PET-OMat-S+D3(BJ) (machine-learned potential) run on ferroelectric orthorhombic hafnium oxide finished: cell volume per atom = 11.1 Å³ per atom [experiment: HfO2 (P21/c): volume = 11.53 Å³/atom (diffraction)]
BEEF-vdW run on Ge2NiSi2Zr3 (space group #25), external pressure of 5 GPa finished: cell volume per atom = 16.7 Å³ per atom
GGA-PBEsol run on MnFe2Ni (space group P4/mmm), +1.6% biaxial strain in the (001) plane, other dimensions held (remark: doubtful) finished: magnetization M = 0.76 Bohr magnetons per atom
EAM (force field) run on Zr5Ta (space group P-62m) finished: lowest q = 0 optical phonon frequency ν_opt (minus sign if imaginary) = 72.97 cm^-1
GGA-PBEsol run on Cd2Pb3S5 (space group #139), (100)-plane biaxial strain: -1.5% (remark: doubtful: the gap is so narrow that the bands may be inverted) finished: conduction-band effective mass = 0.21 m₀
PBEsol+DMFT run on GaMn4Pb3 (space group #146), at the lattice parameters of Mn4GaGe3 finished: calculated E_g = 0.00 eV
r2SCAN+rVV10 run on Cu2Au6In (space group Immm) (remark: doubtful: it includes the strain energy of another functional's geometry) finished: formation energy = -0.06 eV atom⁻¹
LAK run on Ga5N3PAs (space group R3m) (remark: doubtful: it includes the strain energy of another functional's geometry) finished: formation energy = -0.30 eV atom⁻¹
rSCAN run on Ca2HfO4 (space group #139) finished: formation energy = -3.47 eV atom⁻¹
DFT-LDA run on AlCsS2 (space group #15) finished: directionally averaged hole effective mass (harmonic mean) = 1.670 m₀
rVV10 run on C13H10N4O5 (space group #5) (remark: doubtful: the k-points may have missed a band edge, or a crossing of bands) finished: conduction-band effective mass = 3.79 m₀
r²SCAN run on Cd2FeHgTe4 (space group #25) finished: calculated E_g = 0.58 eV
r²SCAN run on 3R-CCuNS, uniaxial strain ∥ [11-20]: +1.6%, transverse dimensions constant finished: directionally averaged hole effective mass (harmonic mean) = 0.715 m₀, E(ε) − E(0) = 0.536 meV per atom, uniaxial stress σ (positive in tension) = 0.882 GPa
vdW-DF-C09 run on Ga2Ir3Ta (space group #123), external pressure of 5 GPa finished: calculated E_g = 0.00 eV
SevenNet-l3i5 (machine-learned potential) run on GeHfSe4 (space group #88) finished: elastic constant C44 = 22.13 GPa, ν (Hill average) = 0.359, v_L (polycrystal) = 3.892 km s⁻¹, polycrystalline transverse sound velocity = 1.824 km s⁻¹, Debye characteristic temperature from elastic data = 213.1 K
DFT-LDA run on CGe2Sn7 (space group #44) finished: average DOS within approximately ±0.2 eV of the Fermi level = 0.252 states/eV per atom